Simulation summary

Within GFN1-xTB (tight binding), ordered Ge<sub>0.125</sub>Si<sub>0.875</sub> (space group R3m, no. 160) is found to have a volume per atom of 22.2 A^3/atom. ZrHfSiO6 (space group P2) (at 1.5 GPa) was studied in DFT (PBEsol), where its distance from O to its farthest first-shell neighbor equals 1.941 Å and its change in cell volume equals -1.797 %. Ag<sub>2</sub>AuIn (space group Fm-3m, no. 225) was studied in PET-OMat-S (machine-learned potential), where its volume per atom equals 18.9 A^3/atom. ZrTi<sub>3</sub>Ge<sub>4</sub>Si<sub>4</sub> (space group C2, no. 5) (+0.5% uniaxial strain along [001]) was studied in PET-MAD-S 1.6 (machine-learned potential), where its volume per atom equals 15.6 A^3/atom. Within DFT (PBEsol), thallium chloride (TlCl) (space group Cmcm, no. 63) (+1% biaxial strain in the (100) plane, other dimensions held) is found to have an ε<sub>s</sub> of 24.2. As measured, unstrained TlCl (Pm-3m) has a static permittivity of 31.9 (dielectric measurement at 2 MHz). Within PBE+U, Ca<sub>6</sub>V<sub>3</sub>FeO<sub>12</sub> (space group R32, no. 155) is found to have a net magnetization of 0.41 Bohr magnetons per atom. Within DFT (PBEsol), Ag5PS4Cl2 (space group Amm2) is found to have an a-axis lattice constant of 7.306 Å, a cell length b of 11.11 Å, a unit-cell edge length c of 6.068 Å, a D<sub>calc</sub> of 5.189 g/cm^3, a mean nearest-neighbor separation of 2.321 Å and a minimum first-shell coordination distance d<sub>min</sub> of Ag of 2.461 Å. Experiment gives it a = 7.44, b = 11.17, c = 6.3 Å (single crystal, 296 K, single-crystal X-ray diffraction, on the paper's own axes). Within HSE06@PBE, Li4NH (space group I41/a) is found to have a calculated E<sub>g</sub>^dir of 3.463 eV. Ga<sub>2</sub>PN (space group R3m, no. 160) was studied in PET-OMat-S (machine-learned potential), where its volume per atom equals 16.1 A^3/atom. Within MACE-MPA-0 (machine-learned potential), boron nitride (BN) (space group P6<sub>3</sub>/mmc, no. 194) (started as NiAs type) (remark: doubtful: it includes the strain energy of another functional's geometry) is found to have a ΔE relative to Fmm2 of 1704 meV atom⁻¹. Within GFN1-xTB (tight binding), Cu<sub>7</sub>Zn (space group P2/m, no. 10) (-2% uniaxial strain along [100]) is found to have a volume per atom of 14.5 A^3/atom. Co<sub>2</sub>Ni<sub>3</sub>Si<sub>10</sub> (space group Immm, no. 71) was studied in DFT (PBEsol), where its distance from Ni to its farthest first-shell neighbor equals 2.359 Å. YSc2N3 (space group I4/mmm) was studied in DFT (PBE), where its elastic stiffness c44 equals 142.4 GPa, its Poisson's ratio (Voigt–Reuss–Hill average) equals 0.195, its longitudinal acoustic velocity (polycrystalline average) equals 8.633 km/s, its v<sub>t</sub> (polycrystal) equals 5.316 km/s and its Debye temperature from elastic constants equals 748.5 K. Within DFT (PBE), GaAlPSb (space group P3m1, no. 156) (on the lattice of GaAlAsSb) is found to have a mean nearest-neighbor separation of 2.528 Å and an average P-site bond length (4 nearest neighbors) of 2.517 Å. LaSc<sub>2</sub>LuO<sub>6</sub> (space group R32, no. 155) was studied in DFT (PBE), where its D<sub>calc</sub> equals 6.377 g/cm^3, its mean nearest-neighbor separation equals 2.127 Å, its a-axis lattice constant equals 5.702 Å, its unit-cell edge length c equals 13.87 Å and its average Lu-site bond length (3 nearest neighbors) equals 2.145 Å. Within DFT (PBEsol), SRO (SrRuO<sub>3</sub>) (space group I4/mcm, no. 140) is found to have a near-Fermi-level density of states (DOS, window half-width ≈ 0.2 eV) of 0.547 states/eV per atom, a spin polarisation of the electronic states near the Fermi level of -18.72 % and a largest atomic spin magnetic moment of 1.094 μB. When SrRuO3 (Pnma) is measured, the ordered moment is 1.4 μB (for Ru, neutron powder diffraction). Ga<sub>2</sub>Al<sub>2</sub>P<sub>3</sub>Sb (space group Pm, no. 6) was studied in rSCAN, where its orientationally averaged effective hole mass (harmonic average) equals 0.311 mₑ. Within DFT (PBEsol), GeC3O8 (space group C2) is found to have a D<sub>calc</sub> of 3.698 g/cm^3, a mean nearest-neighbor separation of 1.403 Å, an a-axis lattice constant of 5.908 Å, a cell length b of 5.896 Å, a unit-cell edge length c of 6.102 Å and an angle β between the conventional lattice vectors a and c of 90.27 degrees. NbW<sub>2</sub>RuO<sub>8</sub> (space group Cmmm, no. 65) was studied in PET-OMat-S (machine-learned potential) (remark: doubtful: it relaxed to a cell whose proportions differ from the given one's by over 8%; without LO-TO splitting), where its highest Γ-point phonon frequency equals 696 1/cm. Within DFT (PBEsol), BAlAs<sub>2</sub> (space group P3m1, no. 156) is found to have a heat of formation of 0.02 eV per atom. Within r2SCAN meta-GGA, an atomically thin sheet of HfSnSe<sub>4</sub> is found to have a calculated E<sub>gap</sub> of 0.00 eV. Within DFT (PBEsol), Fe2Co3Pt3 (space group P4mm) (-0.5% uniaxial strain along [100]) is found to have a calculated E<sub>gap</sub> of 0.00 eV. Sn3GeO4 (space group Cm) was studied in rev-vdW-DF2, where its a-axis lattice constant equals 5.025 Å, its cell length b equals 4.622 Å, its unit-cell edge length c equals 11.83 Å, its D<sub>calc</sub> equals 5.956 g/cm^3, its mean nearest-neighbor separation equals 2.081 Å and its angle β between the conventional lattice vectors a and c equals 91.31 degrees. stannite Cu<sub>2</sub>HgSnSe<sub>4</sub> (space group I-42m, no. 121) was studied in HSE06 hybrid DFT, where its calculated E<sub>gap</sub> equals 0.32 eV. Experiment gives it a band gap of 0.17 eV (tetragonal). Sc<sub>2</sub>In<sub>3</sub>AlN<sub>6</sub> (space group Pm, no. 6) (+2% uniaxial strain along [100], other dimensions held) was studied in r2SCAN meta-GGA, where its E<sub>strained</sub> − E<sub>unstrained</sub> equals 4.910 meV atom⁻¹ and its longitudinal stress in uniaxial tension (+) or compression (−) equals 7.089 GPa. Within MACE-MPA-0 (machine-learned potential), WVO4 (space group Cmmm) (-0.5% biaxial strain in the (010) plane) (remark: doubtful: it relaxed to a cell whose proportions differ from the given one's by over 8%) is found to have a volume per atom of 11.5 A^3/atom. Within r2SCAN+D3(BJ)-ATM, Ga<sub>3</sub>PAs<sub>2</sub> (space group Imm2, no. 44) is found to have a calculated E<sub>gap</sub> of 1.47 eV. A sheet of SbInSe2Te (+2% biaxial strain in its plane) was studied in PET-OMAD-S (machine-learned potential), where its E<sub>strained</sub> − E<sub>unstrained</sub> equals 5.880 meV atom⁻¹ and its average in-plane stress σ<sub>2D</sub> (+ tensile, − compressive) equals 1.568 N/m. NaSrNiF<sub>6</sub> (space group P-31c, no. 163) was studied in PBE+U, where its heat of formation equals -2.97 eV per atom. Within PBEsol+U, Ba2ZrTiO6 (space group P4mm) (-1.2% biaxial strain in the (001) plane) (remark: doubtful) is found to have an average electron effective mass of 0.78 mₑ. Within r2SCAN meta-GGA, TiVO<sub>4</sub> (space group Cmmm, no. 65) is found to have a net magnetization of 0.17 Bohr magnetons per atom. ReMo3S8 (space group Imm2) ([100] axis strained uniaxially by -2.4%) was studied in GFN1-xTB (tight binding) (remark: doubtful: it relaxed to a cell whose proportions differ from the given one's by over 8%), where its volume per atom equals 17.5 A^3/atom.